formula, symmetry, case, theory, remark, result, lab value
lacunar spinel V₄AlS₈, "F4̄3m, cubic", -, BEEF-vdW, -, calculated band gap 0.00 eV, -
silver tungsten oxide, "Pnn2, orthorhombic", -, optB86b-vdW, without LO-TO splitting, top zone-centre optical mode 852 cm⁻¹, "Ag2WO4 (Fd-3m): highest zone-centre phonon 912 cm⁻¹ (powder, micro-Raman)"
iridium(IV) selenide, "Pnma, orthorhombic", -, rVV10, -, E_form -0.29 eV per atom, -
FeSi-type manganese silicide, -, -, PBE+D3, -, net magnetic moment μ 0.47 μB per atom, saturation moment per atom 0.2 μB (below Curie temperature)
barite-type barium chromate(VI), -, based on the r2SCAN crystal structure, r2SCANh, -, calculated band gap 4.08 eV, band gap 2.63 eV
Ca₁₀Ge₁₆B₆O₅₁, "Pba2, orthorhombic", -, optB86b-vdW, -, unit cell dimension a 15.155 Å; lattice parameter b 26.436 Å; unit cell dimension c 4.739 Å, -
D022 tantalum trialuminide, -, -, "BEEF-vdW, with its ensemble's spread", -, E_form -0.33 eV per atom, "formation enthalpy -95.3 kJ/mol, or -0.247 eV/atom (298 K, Knudsen effusion mass spectrometry)"
cubic rubidium tetrahydroborate, "F4̄3m, cubic", -, PBE0, -, mean atomic volume 14.2 A^3/atom, -
Cr2GeC MAX phase, P63/mmc, -, LAK, -, spin magnetic moment of Cr 2.17 Bohr magnetons, -
lithium trihydrogen selenite, "Pc, monoclinic", -, BEEF-vdW, -, mean atomic volume 12.3 A^3/atom, volume 10.77 Å³/atom (diffraction)
zinc-blende cadmium(II) selenide, "F4̄3m, cubic", -, HSE06+D3, -, bulk modulus K 57 GPa, CdSe (P63mc): bulk modulus 53.4 GPa
LaCOB, "Cm, monoclinic", -, vdW-DF-cx, -, bulk modulus K 99 GPa, -